Computed values

NaSr2SiI (P4mm, No. 99), [001] axis strained uniaxially by +2%
functional: PET-OMat-S (machine-learned potential)
remark: without LO-TO splitting
highest optical phonon frequency at Γ: 228 cm^-1

ruthenium ditelluride (Pa-3, No. 205), under biaxial strain of +3% in the (001) plane, other dimensions fixed
functional: PET-OMat-S (machine-learned potential)
remark: without LO-TO splitting
highest optical phonon frequency at Γ: 203 cm^-1
observed: unstrained RuTe2 (Pa-3): highest zone-centre phonon 247 cm⁻¹ (single crystal, 80 K, far-infrared reflectance peak)